First-principles data

tetragonal HfTaMnRu in P4mm, #99 by r2SCAN meta-GGA => volume 16 Å³ per atom
monoclinic HgCo2Cl6 in C2/c, #15 by r2SCAN+U+rVV10 => volume 25 Å³ per atom
triclinic C10H12S4 in P-1, #2 by r2SCAN+rVV10 => volume 11 Å³ per atom; vs experiment: volume = 11.13 Å³/atom (120 K, diffraction)
Sc5CoIn4 in P4/mmm by r2SCAN meta-GGA => volume 21 Å³ per atom
monoclinic Sc2Nb in C2/m, #12 by r2SCAN meta-GGA => volume 22 Å³ per atom
monoclinic Ca3La2Ru2 in C2/m, #12 by r2SCAN meta-GGA => volume 30 Å³ per atom
NiCr2PaO8 in I-4m2 by r2SCAN+U => volume 12 Å³ per atom
tetragonal VPt5P in P4/mmm, #123 by r2SCAN meta-GGA => volume 15 Å³ per atom
NaMgSbTe3 in P21/m by r2SCAN+rVV10 => volume 33 Å³ per atom
rhombohedral NaSn4(PO4)3 in R3c, #161 by r2SCAN meta-GGA => volume 16 Å³ per atom; vs experiment: volume = 16.06 Å³/atom (293 K, diffraction)
Ag5Au in P4/mmm by r2SCAN meta-GGA => volume 17 Å³ per atom
tetragonal Sc3CuAl2 in P4/mmm, #123 by r2SCAN meta-GGA => volume 19 Å³ per atom
rhombohedral Mg2CoF6 in R3, #146 by r2SCAN+U => volume 12 Å³ per atom
tetragonal Li5CoN2Br in P4/mmm, #123 by r2SCAN meta-GGA => volume 14 Å³ per atom
orthorhombic BaLa3Cr3TiO12 in Pmmm, #47 by r2SCAN+U => volume 12 Å³ per atom
trigonal Ca2O(OH)2 in P-3m1, #164 by r2SCAN+rVV10 => volume 12 Å³ per atom
tetragonal SrMgGa3 in I-4m2, #119 by r2SCAN meta-GGA => volume 22 Å³ per atom
Na2ScPaSe4 in P2/m by r2SCAN meta-GGA => volume 25 Å³ per atom
Zr6Rh7Al16 in Fm-3m by r2SCAN meta-GGA => volume 16 Å³ per atom
monoclinic TlSr2PuBr8 in P2/m, #10 by r2SCAN+rVV10 => volume 37 Å³ per atom
monoclinic Ca8Pt2In in C2/m, #12 by r2SCAN meta-GGA => volume 31 Å³ per atom
tetragonal Pd2Au6Sn in P4_2/mnm, #136 by r2SCAN meta-GGA => volume 17 Å³ per atom
ZnPtPuO6 in P-31c by r2SCAN meta-GGA => volume 12 Å³ per atom
tetragonal Th2N2Po in I4/mmm, #139 by r2SCAN meta-GGA => volume 23 Å³ per atom
orthorhombic ordered Rb0.8K0.2Br in Immm, #71 by r2SCAN+rVV10 => volume 39 Å³ per atom
monoclinic MgSn2Bi in P2_1/m, #11 by r2SCAN+rVV10 => volume 27 Å³ per atom
monoclinic CeMnCl6 in C2/m, #12 by r2SCAN+U+rVV10 => volume 27 Å³ per atom
monoclinic ordered W0.5Mo0.5 in P2_1/m, #11 by r2SCAN meta-GGA => volume 16 Å³ per atom
orthorhombic Ba3TeS2 in Immm, #71 by r2SCAN+rVV10 => volume 36 Å³ per atom
Zn3Co2Al4O12 in C2/m by r2SCAN+U => volume 9 Å³ per atom
KSrP in Pnma by r2SCAN+rVV10 => volume 34 Å³ per atom
cubic BaLaMgTaO6 in F-43m, #216 by r2SCAN meta-GGA => volume 13 Å³ per atom